DFT results

With optB86b-vdW, we obtain for B20 CrGe (P213) (spins tetrahedral) an atomic volume of 13.4 Å3/atom.
Calculations on PtPdGe$_{2}$ (Pmn2$_{1}$) ((001) in-plane biaxial strain of +1.5%) with HSE06 yield a calculated electronic band gap of 0.00 eV.
Calculations on WRuNi2Ge2 (P4mm) with PBEsol yield a formation energy from the elements of -0.03 eV/atom.
Calculations on TiTaMoCo (Imm2) with PET-OMat-S (machine-learned potential) yield a wavenumber of the lowest-lying optical phonon at the Brillouin zone centre (negative if imaginary) of 128.4 cm-1.
With PET-OMat-S (machine-learned potential), we obtain for Ca$_{3}$Ag$_{2}$Sn (P4/mmm) an atomic volume of 26.5 Å3/atom.
Calculations on Yb$_{2}$Co$_{3}$NiSi$_{4}$ (C222) with PET-OMat-S (machine-learned potential) yield a formation energy from the elements of -0.82 eV/atom.
With PET-MAD-S 1.6 (machine-learned potential), we obtain for CsIF$_{6}$ (R$\bar{3}$) a formation energy from the elements of -2.08 eV/atom.
Calculations on TaWMo$_{3}$ (Cm) ((001) in-plane biaxial strain of -1.2%) with MACE-MPA-0 (machine-learned potential) yield an energy difference ΔE with respect to the unstrained lattice of 6.140 meV atom⁻¹ and an average in-plane normal stress (+ tensile, − compressive) of -5.145 GPa.
With r²SCAN, we obtain for Ta$_{2}$W$_{3}$C$_{2}$N$_{3}$ (Amm2) an average DOS within approximately ±0.2 eV of the Fermi level of 0.180 states/eV per atom.
With HSE06, we obtain for Li2RhGa (F-43m) (-1.2% biaxial strain in the (001) plane) an average DOS within approximately ±0.2 eV of the Fermi level of 0.265 states/eV per atom, a mean carrier speed at the Fermi energy of 9.584 10⁵ m/s, an energy difference ΔE with respect to the unstrained lattice of -0.046 meV atom⁻¹ and an average in-plane normal stress (+ tensile, − compressive) of -0.378 GPa.
Calculations on WAlO$_{4}$ (C2/m) ((100) in-plane biaxial strain of +2%) with GLLB-SC (remark: doubtful) yield an average electron effective mass of 5.02 m0.
Calculations on ordered Au$_{2}$Se$_{0.5}$S$_{0.5}$ (R$\bar{3}$m) with r²SCAN (remark: doubtful: it relaxed to a cell whose proportions differ from the given one's by over 8%) yield an average DOS within approximately ±0.4 eV of the Fermi level of 0.512 states/eV per atom.
Calculations on C$_{2}$H$_{5}$F$_{6}$N$_{2}$As (P2$_{1}$/c) with r²SCAN+D4 yield an atomic volume of 10.2 Å3/atom.
With MACE-MPA-0 (machine-learned potential), we obtain for ordered Ge$_{0.75}$Sn$_{0.25}$Se$_{0.25}$Te$_{0.75}$ (R3m) an atomic volume of 28.6 Å3/atom.
With r²SCAN, we obtain for KAlS$_{2}$ (C2) a formation energy from the elements of -1.49 eV/atom.
Calculations on Al$_{2}$Te$_{3}$ (I4$_{1}$md) with PET-OMAD-S (machine-learned potential) yield an atomic volume of 34.9 Å3/atom.
With HSE06, we obtain for Tl$_{2}$MgFCl$_{3}$ (Immm) a calculated direct band gap of 3.594 eV.
With PBEsol, we obtain for TiWN (P4/nmm) an atomic volume of 11.7 Å3/atom.
Calculations on a sheet of ScGeBiTe$_{4}$ (in-plane strain: +1.5%, biaxial) with PET-MAD-S 1.6 (machine-learned potential) yield an energy difference ΔE with respect to the unstrained lattice of 2.885 meV atom⁻¹ and an average in-plane stress (tensile positive) of 1.333 N/m.
With r²SCAN, we obtain for Li$_{4}$NiBiO$_{6}$ (C2/c) a calculated E$_{CBM}$ − E$_{VBM}$ over the mesh k-points only (may exceed the true E$_{g}$, taken as 0 if below 0.1 eV) of 0.77 eV.
When unstrained MgTi2O4 (spinel, Fd-3m) is measured, the density is 4.05 g/cm³ (pycnometry). Calculations on MgTi$_{2}$O$_{4}$ (Cmcm) ((001) in-plane biaxial strain of -3%) with r²SCAN yield a unit cell dimension a of 2.792 Å, a unit-cell parameter b of 9.294 Å, a c-axis lattice parameter of 10.13 Å, a density ρ of 4.648 g cm⁻³, a ⟨d$_{NN}$⟩ of 2.004 Å and a shortest bond length from Mg to its first coordination sphere of 2.032 Å.
Calculations on V$_{5}$CrRu$_{4}$ (P4/mmm) with optB88-vdW yield a formation energy from the elements of -0.26 eV/atom.
Calculations on Zn2AlPN4 (I-4) with PBEsol yield a static k value of 9.7.
Calculations on Fe$_{4}$Pt$_{6}$CoNi (P4/mmm) with r²SCAN yield an average DOS within approximately ±0.4 eV of the Fermi level of 0.733 states/eV per atom, a spin polarisation near the Fermi level of -59.03 % and a maximum atom-resolved spin moment of 3.279 μB.
Calculations on La$_{2}$Au$_{6}$Al (P$\bar{3}$m1) (uniaxially strained by -1.6% along [0001]) with HSE06 yield an average DOS within approximately ±0.2 eV of the Fermi level of 0.354 states/eV per atom and a stress along the uniaxial loading direction (positive for tension) of -1.128 GPa.
With PBEsol+SOC, we obtain for MnFe$_{5}$Al$_{6}$ (P4/mmm) (+2.25% [110]/[001] shear strain) a magnetic moment per atom of 0.44 μB per atom.
With TPSS, we obtain for Pd$_{4}$CuAgSn$_{2}$ (P4/nmm) an average DOS within approximately ±0.4 eV of the Fermi level of 0.400 states/eV per atom.
Calculations on TiVPtS$_{6}$ (Cm) ((010) in-plane biaxial strain of -3%) with r²SCAN+D3(BJ) yield a unit cell dimension a of 12.46 Å, a unit-cell parameter b of 3.430 Å, a c-axis lattice parameter of 7.791 Å, a density ρ of 5.068 g cm⁻³, a ⟨d$_{NN}$⟩ of 2.331 Å and a shortest bond length from Ti to its first coordination sphere of 2.330 Å.
Calculations on NbRu$_{2}$Zn (Fm$\bar{3}$m) with r²SCAN yield an average DOS within approximately ±0.2 eV of the Fermi level of 0.827 states/eV per atom, a mean carrier speed at the Fermi energy of 3.743 10⁵ m/s, a Hill-averaged shear modulus G$_{H}$ of 90.11 GPa, an E$_{VRH}$ of 239.5 GPa, a c$_{11}$ of 319.5 GPa and a c$_{12}$ of 189.8 GPa.
Experiment gives CoPt (P4/mmm) at ambient pressure a volume of 13.34 Å³/atom (diffraction). With r²SCAN-L, we obtain for CoPt (R$\bar{3}$m) (P = 10 GPa) an atomic volume of 13.0 Å3/atom.
Calculations on ordered Cs$_{0.5}$K$_{2.5}$Sb (P3m1) with r²SCAN (remark: doubtful) yield a hole effective mass (harmonic mean over directions) of 1.748 m0 and a θ$_{D}$^el of 143.0 K.
With HSE06, we obtain for TlVF$_{8}$ (Amm2) (uniaxially strained by +1% along [001]) an average electron effective mass of 0.55 m0.